CuTe2Br (P21/c): theory against experiment

Band gap. Calculations give 0.70 eV with r²SCAN+rVV10, 0.83 eV with BLYP+D3(BJ), 0.65 eV with PBE+D3(BJ), 0.74 eV with r²SCAN+D4, 1.29 eV with HSE, 1.42 eV with HSE06+D3, 0.73 eV with GGA-PBE, 1.32 eV with HSEsol and 0.62 eV with LDA. In the lab it is 1.2 eV (optical gap, single crystal, 298 K, spectral reflectance).

Volume. Calculations give 28.83 Å³/atom with r²SCAN+rVV10, 31.94 Å³/atom with GGA-PBE, 29.26 Å³/atom with r²SCAN+D4, 30.92 Å³/atom with MACE-MPA-0 (machine-learned potential), 27.49 Å³/atom with PBE+D3(BJ) and 26.83 Å³/atom with HSE06+D3. Experiment gives 28.44 Å³/atom (diffraction).